DFT results

- Zr4AgCu (C2/m): DFT-LDA N(E) within ~0.2 eV of E$_F$ 0.689 states/eV per atom
- ordered Hf$_{0.25}$Zr$_{0.75}$ (#194), biaxially strained by -0.8% in the (0001) plane: DFT (PBEsol) N(E) within ~0.2 eV of E$_F$ 0.945 states/eV per atom, average in-plane normal stress (+ tensile, − compressive) -1.413 GPa
- TiN, ε = +1.5% along [111], all other strain components zero: r2SCAN meta-GGA N(E) within ~0.2 eV of E$_F$ 0.422 states/eV per atom, mean Fermi speed 7.087 10⁵ m/s
- L10 NiFe (P4/mmm): DFT-LDA N(E) within ~0.2 eV of E$_F$ 0.744 states/eV per atom, mean Fermi speed 3.938 10⁵ m/s, spin polarization around the Fermi energy -5.53 %, highest spin moment of any atom 2.300 Bohr magnetons [lab value: NiFe (alloy, Fm-3m): ordered moment = 2.6 μB (for Fe, neutron diffuse scattering)]
- PtTaSi$_2$ (#31): DFT (PBE) N(E) within ~0.2 eV of E$_F$ 0.524 states/eV per atom
- LiB (#194): DFT (PBEsol) N(E) within ~0.2 eV of E$_F$ 0.152 states/eV per atom, mean Fermi speed 5.942 10⁵ m/s
- TaHfSiO$_6$ (#44), in the HfTaTiO$_6$ lattice: DFT (PBEsol) N(E) within ~0.2 eV of E$_F$ 0.100 states/eV per atom
- BiPb (#123), biaxially strained by -3% in the (110) plane: DFT (PBE) N(E) within ~0.2 eV of E$_F$ 0.531 states/eV per atom, mean Fermi speed 10.47 10⁵ m/s, average in-plane normal stress (+ tensile, − compressive) -0.563 GPa
- WC-type MoN: TPSS N(E) within ~0.2 eV of E$_F$ 0.555 states/eV per atom, mean Fermi speed 6.285 10⁵ m/s
- CaPt2Cd (Fm-3m): AM05 (remark: doubtful) N(E) within ~0.2 eV of E$_F$ 0.422 states/eV per atom
- CuRu$_2$Ti (#123), in the TiRu$_2$Al lattice: optB86b-vdW N(E) within ~0.2 eV of E$_F$ 1.234 states/eV per atom, mean Fermi speed 3.154 10⁵ m/s
- beta-MoB (#63), 10 GPa: rSCAN N(E) within ~0.2 eV of E$_F$ 0.405 states/eV per atom, mean Fermi speed 6.261 10⁵ m/s
- Ca$_6$SrGe (#123): DFT (PBEsol) (remark: doubtful: the k-mesh, or the interpolation on it, may be too coarse) N(E) within ~0.2 eV of E$_F$ 0.832 states/eV per atom
- CdPdSr$_2$O$_4$ (#123): DFT-LDA (remark: doubtful) N(E) within ~0.2 eV of E$_F$ 0.238 states/eV per atom
- orthorhombic RhGe, +2.4% strain applied along the [100] axis: r²SCAN+rVV10 N(E) within ~0.2 eV of E$_F$ 0.434 states/eV per atom
- Ni$_2$PbO$_3$ (#65): r2SCAN meta-GGA N(E) within ~0.2 eV of E$_F$ 0.380 states/eV per atom, spin polarization around the Fermi energy -31.68 %, highest spin moment of any atom 0.612 Bohr magnetons
- Ni$_3$PdGeSi$_3$ (#6), biaxially strained by -0.75% in the (100) plane: PW91 N(E) within ~0.2 eV of E$_F$ 0.268 states/eV per atom
- α-Sn: DFT-LDA N(E) within ~0.2 eV of E$_F$ 0.061 states/eV per atom
- Pd$_3$TaTi$_2$Si$_3$ (#38): DFT (PBEsol) N(E) within ~0.2 eV of E$_F$ 0.478 states/eV per atom
- In$_2$AuSb$_2$ (#164), 2 GPa: r²SCAN+rVV10 N(E) within ~0.2 eV of E$_F$ 0.514 states/eV per atom
- GaCu$_3$N (#221), 5 GPa: r2SCAN meta-GGA N(E) within ~0.2 eV of E$_F$ 0.356 states/eV per atom
- Mo2N (R-3m): DFT-LDA N(E) within ~0.2 eV of E$_F$ 0.559 states/eV per atom, mean Fermi speed 4.223 10⁵ m/s
- ReZrS$_2$Te$_2$ (#187): PBE+D3(BJ) (remark: doubtful) N(E) within ~0.2 eV of E$_F$ 0.863 states/eV per atom, highest spin moment of any atom 0.000 Bohr magnetons
- Ga$_2$MnSiO$_6$ (#187), 9 GPa: DFT (PBEsol) N(E) within ~0.2 eV of E$_F$ 0.213 states/eV per atom, spin polarization around the Fermi energy -2.06 %, highest spin moment of any atom 3.699 Bohr magnetons
- Sc$_2$PBr (#123), 8 GPa: RPBE N(E) within ~0.2 eV of E$_F$ 1.152 states/eV per atom, mean Fermi speed 2.714 10⁵ m/s
- CrHf$_3$N$_4$ (#221): DFT (PBEsol) N(E) within ~0.2 eV of E$_F$ 0.328 states/eV per atom, spin polarization around the Fermi energy 6.92 %, highest spin moment of any atom 2.726 Bohr magnetons
- V6CoNi (Pm-3), +2% uniaxial strain along [001]: DFT (PBE) N(E) within ~0.2 eV of E$_F$ 1.051 states/eV per atom
- NiTiSi$_2$ (#123), +0.8% strain applied along the [001] axis: rSCAN N(E) within ~0.2 eV of E$_F$ 0.455 states/eV per atom, mean Fermi speed 4.516 10⁵ m/s
- TaTiSiGe (#47), biaxially strained by -3% in the (010) plane: LDA (VWN) N(E) within ~0.2 eV of E$_F$ 0.447 states/eV per atom
- B2 MnNi (#221): DFT (PBEsol) N(E) within ~0.2 eV of E$_F$ 0.777 states/eV per atom, mean Fermi speed 3.461 10⁵ m/s, spin polarization around the Fermi energy -63.11 %, highest spin moment of any atom 3.333 Bohr magnetons
- ZnSiAsSb (#160), biaxially strained by -0.5% in the (0001) plane: DFT (PBE) N(E) within ~0.2 eV of E$_F$ 0.346 states/eV per atom, mean Fermi speed 4.359 10⁵ m/s, strain-induced change in total energy 0.552 meV atom⁻¹, average in-plane normal stress (+ tensile, − compressive) -0.538 GPa
- NbTi$_3$B$_4$ (#6), -3.6% (010) biaxial strain, out-of-plane dimension fixed: r2SCAN meta-GGA N(E) within ~0.2 eV of E$_F$ 0.402 states/eV per atom